According to HSE06, WMo2AlN4 [P3m1] has a calculated electronic band gap of 0.00 eV.

At the HSE06 level, Zn2Hg2SeS3 [P1] (in the Zn2Cd2SeS3 lattice) shows a calculated lowest direct band-gap energy E_dir of 1.300 eV.

Experimentally, unstrained AgAlO2 (3-layer polytype, R-3m) has a highest zone-centre phonon of 711 cm⁻¹ (powder, Raman). According to GGA-PBEsol, AgAlO2 [P63/mmc] (+0.75% biaxial strain in the (11-20) plane) (remark: without LO-TO splitting) has an ω_max(Γ) of 771 cm^-1.

According to HSE06, CaIn2Zn2 [Fmmm] has an average volume per atom of 23.0 Å3/atom.